DFT results

| crystal | space group | system | theory | remark | result | observed |
|---|---|---|---|---|---|---|
| W$_2$O$_2$I$_3$Br$_5$ | P1, #1 | - | r²SCAN+rVV10 | - | highest Gamma-point phonon wavenumber of the calculated cell 900.5 cm-1 | - |
| Hf$_3$ZrC$_4$ | Pmmm, #47 | at the lattice parameters of Hf$_3$TaC$_4$ | r²SCAN | - | calculated energy gap 0.00 eV | - |
| HfGe$_4$SiN$_8$ | R3m, #160 | - | HISS | - | calculated energy gap 3.39 eV | - |
| Nb5Ge | Cmmm | - | PET-MAD-S 1.6 (machine-learned potential) | - | Hill-averaged shear modulus G$_H$ 46.92 GPa; Young's modulus (Voigt–Reuss–Hill average) 127.5 GPa; highest Gamma-point phonon wavenumber of the calculated cell 241.5 cm-1; ν$_H$ 0.358; v$_L$ (polycrystal) 5.005 km s⁻¹; transverse elastic wave velocity in the polycrystal 2.351 km s⁻¹ | - |
| K$_4$OI$_2$ | I4/mmm, #139 | - | r²SCAN | - | volume per atom 34.8 Å^3/atom | - |
| Sc$_4$O$_2$SbTe | P$\bar{6}$m2, #187 | - | r²SCAN | - | phonon-limited basal-plane resistivity at 300 K 52.20 uOhm cm; electronic mean free path ℓ at 300 K 3.581 nm | - |
| CaSeO$_4$ | I4$_1$/amd, #141 | - | mBEEF | - | E$_{form}$ -1.92 eV per atom | CaSeO4 (phase not stated): formation enthalpy = -1112.1 kJ/mol (powder, 298 K, solution calorimetry) |
| orthorhombic FeS$_2$ | - | at 2 GPa | r²SCAN | - | incompressibility 166 GPa | FeS2 (Pnnm): bulk modulus = 146.5 GPa (powder, high-pressure X-ray diffraction) |
| TiMo$_3$ | Cmcm, #63 | - | r²SCAN | - | density 8.947 g/cc; mean NN distance 2.710 Å; a 6.317 Å; unit-cell edge length b 8.839 Å; unit-cell edge length c 4.463 Å; mean first-shell distance ⟨R⟩ for the Mo site 2.891 Å | - |
| Cu2InGaSe4 | I-4 | - | PET-OMAD-S (machine-learned potential) | - | volume per atom 22.8 Å^3/atom | - |
| Au3Ag2Sn | R32 | - | HSE | without LO-TO splitting | ω$_{max}$(Γ) 141 cm-1 | - |
| Pb$_2$SrS$_3$ | P$\bar{3}$m1, #164 | - | MACE-MPA-0 (machine-learned potential) | - | min. optical phonon freq. at Γ (imag. as negative) 36.97 cm-1 | - |